First-principles data

When substitutional boron in a sheet of carbon (C) (1 in 32) is calculated with RPBE, the work function φ is 4.9 eV.
When double perovskite barium zinc tungstate is calculated with HSE06@PBE, the computed largest gap near E<sub>F</sub> is 4.846 eV and the computed HOMO-LUMO gap is 4.846 eV.
When the (010) surface plane of ordered Sn<sub>0.5</sub>Si<sub>0.5</sub>O<sub>2</sub> in Cmmm, orthorhombic (9.7 Å film) is calculated with DFT-LDA, the conduction band minimum below the vacuum level is 6.0 eV.
When Si3GeSn2 in Imm2 is calculated with MACE-MPA-0 (machine-learned potential), the E<sub>f</sub> is 0.1 eV atom⁻¹.
We ran GGA-PBEsol on the (001) surface plane of CrB-type calcium monosilicide (3.9 Å film) and found that its E<sub>surf</sub> is 1.0 J/m².
We ran r2SCAN+D3(BJ) on a sheet of Sb2Ge3O9 in P63/m (2 layers) and found that its directionally averaged hole effective mass (harmonic mean) is 1.959 m_e.
We ran SevenNet-l3i5 (machine-learned potential) on a neutral silicon monovacancy in thortveitite-type indium disilicate (33-atom cell, from the pure elements) and found that its formation energy E<sub>f</sub> is 14.7 eV.
We ran DFT-LDA on a neutral indium monovacancy (next to 1 P and 3 Sb) in ordered InP<sub>0.5</sub>Sb<sub>0.5</sub> in P3m1, trigonal (36-atom cell) (remark: doubtful) and found that its near-Fermi-level density of states (DOS, window half-width ≈ 0.4 eV) is 0.200 states/eV per atom.
When the (10-11) surface plane of hexagonal diamond silicon (10.3 Å film, hydrogen-capped) is calculated with WC, the conduction band minimum below the vacuum level is 3.8 eV.
When the (001) surface plane of TiGeO<sub>4</sub> in P2<sub>1</sub>/c, monoclinic (9.8 Å film) is calculated with optB88-vdW, the conduction band minimum below the vacuum level is 5.0 eV.
We ran PBEsol+D3 on a neutral nitrogen monovacancy (next to 3 Si) in ordered Ge<sub>0.5</sub>Si<sub>2.5</sub>N<sub>4</sub> in I-4, tetragonal (28-atom cell) and found that its computed largest gap near E<sub>F</sub> is 1.157 eV and its computed HOMO-LUMO gap is 0.000 eV.
We ran SevenNet-0 (machine-learned potential) on Se substituting for F in KAuF4 in I4/mcm (1 in 16) and found that its ΔE<sub>sub</sub> is 2.8 eV.
We ran GGA-PBE on a (110) surface slab of cobalt aluminide (CoAl) (about 8 Å thick) and found that its work function φ is 4.9 eV.
When a neutral hafnium monovacancy in Hf<sub>2</sub>CN in P-3m1, trigonal (36-atom cell) is calculated with r2SCAN+SOC, the near-Fermi-level density of states (DOS, window half-width ≈ 0.4 eV) is 0.257 states/eV per atom.
When the (110) surface plane of ordered K<sub>0.5</sub>Na<sub>0.5</sub>Au in P4/mmm, tetragonal (8.0 Å film) is calculated with PET-OMAD-S (machine-learned potential), the E<sub>surf</sub> is 0.3 J/m².
We ran HSE06 hybrid DFT on the (10-10) surface plane of wurtzite aluminium phosphide (13.4 Å film) and found that its computed direct band gap is 2.728 eV. Measurements on bulk AlP (F-43m) find a smallest direct gap of 3.62 eV (experimental value from Madelung's handbook).
We ran DFT-LDA on the (110) surface of Mo2Co2Ni in I4/mmm (3.7 Å film) and found that its near-Fermi-level density of states (DOS, window half-width ≈ 0.2 eV) is 1.406 states/eV per atom, its spin polarisation near the Fermi level is -46.17 % and its maximum atom-resolved spin moment is 1.301 μB.
When the (11-20) surface plane of ordered GaAs<sub>0.5</sub>Sb<sub>0.5</sub> in P3m1, trigonal (10.6 Å film) is calculated with MACE-MPA-0 (machine-learned potential), the E<sub>surf</sub> is 0.4 J/m².
When a neutral silicon monovacancy in NbSiP in P4/nmm, tetragonal (24-atom cell, from the pure elements) is calculated with SevenNet-l3i5 (machine-learned potential), the formation energy E<sub>f</sub> is 2.0 eV.
When a titanium-on-lutetium substitution (site 1 of 2) in LuGaO<sub>3</sub> in P6<sub>3</sub>cm, hexagonal (1 in 6) is calculated with HSE06 hybrid DFT, the computed largest gap near E<sub>F</sub> is 4.304 eV, the computed HOMO-LUMO gap is 0.000 eV, the M<sub>tot</sub> per cell is 1 μB and the maximum atom-resolved spin moment is 0.737 μB.
We ran GGA-PBE on palladium monosilicide (PdSi) in P4/nmm, tetragonal and found that its E<sub>f</sub> is -0.5 eV atom⁻¹. Experimentally, PdSi (Pnma) has a formation enthalpy of -54 kJ/mol, or -0.28 eV/atom.
We ran GGA-PBEsol on the (110) surface plane of CsBrF in I4/mmm, tetragonal (6.1 Å film) and found that its conduction band minimum below the vacuum level is 2.9 eV.
We ran PBE+D3(BJ) on HfSnS<sub>2</sub>Se<sub>2</sub> in P2/m, monoclinic and found that its V/N is 24 A^3/atom.
When the (101) surface of Cu2Al3 in I4/mmm (10.9 Å film) is calculated with PET-MAD-S 1.6 (machine-learned potential), the E<sub>surf</sub> is 1.4 J/m².
When a cobalt-on-calcium substitution (4-fold site) in orthorhombic dicalcium silicide in Pnma, orthorhombic (1 in 16) is calculated with DFT-LDA (remark: doubtful: it includes the strain energy of another functional's geometry), the ΔE<sub>sub</sub> is 2.2 eV.
When the (001) surface of perovskite YTiO3 in Pnma (5.2 Å film) is calculated with DFT-LDA, the computed VBM–CBM gap is 0.0 eV. As measured, bulk YTiO3 (orthorhombic perovskite, Pnma) has a band gap of 1.0 eV (Mott gap).
We ran GGA-PBEsol on the (001) surface of CoNiAl2 in P21 (13.7 Å film) and found that its work function φ is 4.5 eV.
When the (100) surface plane of SrCaTi<sub>2</sub>O<sub>6</sub> in I-42m, tetragonal (10.8 Å film) is calculated with GGA-PBE, the computed VBM–CBM gap is 2.6 eV.
We ran DFT-LDA on the (11-20) surface plane of InGaAlP<sub>3</sub> in P3m1, trigonal (8.0 Å film) (remark: doubtful: it includes the strain energy of another functional's geometry) and found that its E<sub>surf</sub> is 0.9 J/m².
When AlBN2 in P-4m2 is calculated with GW (G0W0 from PBE), the computed VBM–CBM gap is 4.5 eV.
When the (110) surface plane of RbInS<sub>2</sub> in I-42d, tetragonal (10.4 Å film) is calculated with DFT-LDA (remark: doubtful: it includes the strain energy of another functional's geometry), the E<sub>surf</sub> is 0.4 J/m².
When a cadmium-on-antimony substitution in Ge<sub>2</sub>BiSbTe<sub>5</sub> in Cm, monoclinic (1 in 4) is calculated with GGA-PBEsol, the computed HOMO-LUMO gap is 0.000 eV.